First-principles data

Ga5Al3Te3Se5 in P3m1, trigonal by rev-vdW-DF2 -> calculated band gap 0.43 eV
MgCd2Zn3S6 in P3m1, trigonal, +1% biaxial strain in the (11-20) plane by r²SCAN -> volume 22.2 Å³ per atom
α-O, started as C2/m by r²SCAN+D3(BJ) -> net magnetic moment 1.00 μB per atom
Ti4NiAg in P4/mmm, +1% biaxial strain in the (110) plane by r²SCAN -> strain normal to the (110) plane -1.178 %
Hf2CoCu3Al2 in P3m1, trigonal, +1.6% uniaxial strain along [11-20], other dimensions held by r²SCAN -> density of states within about 0.2 eV of the Fermi level 0.488 states/eV per atom, energy relative to the unstrained cell 3.131 meV/atom, uniaxial stress, positive in tension 4.123 GPa
Ni3AgSn2Bi in Cm, monoclinic by MACE-MPA-0 (machine-learned potential) -> volume 18.4 Å³ per atom
Cd2Zn5S5Se2 in R3m, rhombohedral by PBEsol -> calculated band gap 1.25 eV
Co5WSi4 in P4/mmm, tetragonal by PBEsol+SOC -> density of states within about 0.2 eV of the Fermi level 0.763 states/eV per atom, largest spin moment on one atom 0.596 μB, largest orbital moment on one atom, in size 0.024 μB
As4Te2S in R-3m by rVV10 -> shear modulus (Hill average) 24.48 GPa, Young's modulus (Hill average) 61.32 GPa, elastic constant C11 102.9 GPa, elastic constant C12 28.15 GPa, elastic constant C13 28.17 GPa, elastic constant C33 38.96 GPa
CsHfBr3 in P63/mmc by r²SCAN -> density of states within about 0.2 eV of the Fermi level 0.433 states/eV per atom
La6TiNbBi10 in P-31m, -1% biaxial strain in the (0001) plane by r²SCAN -> lattice constant a 9.737 Å, lattice constant c 6.533 Å, density 9.485 g/cm³, mean distance to the nearest neighbour 3.131 Å, shortest distance from Bi to its first shell of neighbours 2.948 Å, longest distance from Bi to its first shell of neighbours 3.549 Å
zinc blende Si0.5Ge0.5 in F-43m, cubic by PBEsol+SOC -> calculated band gap 0.42 eV [experiment: Si0.5Ge0.5 (alloy, amorphous): optical gap 1.43 eV (film, hydrogenated a-Si,Ge:H, about 50 at.% Ge, magnetron sputtered, Tauc plot)]
BaEuIrZn6 in P3m1, trigonal by r²SCAN+SOC -> calculated band gap 0.00 eV
Sc3CoMn2 in P4/mmm by r²SCAN (remark: doubtful: it includes the strain energy of another functional's geometry) -> formation energy -0.07 eV per atom
ZnTe in P63mc, hexagonal, -1% biaxial strain in the (0001) plane by PBEsol -> volume 27.3 Å³ per atom [experiment: unstrained ZnTe (F-43m): volume 28.22 Å³/atom (diffraction)]
CClF3 in Cmc21, orthorhombic, at 4 GPa by MACE-MPA-0+D3(BJ) (machine-learned potential) -> lowest optical phonon at the zone centre (negative if imaginary) 73.24 cm⁻¹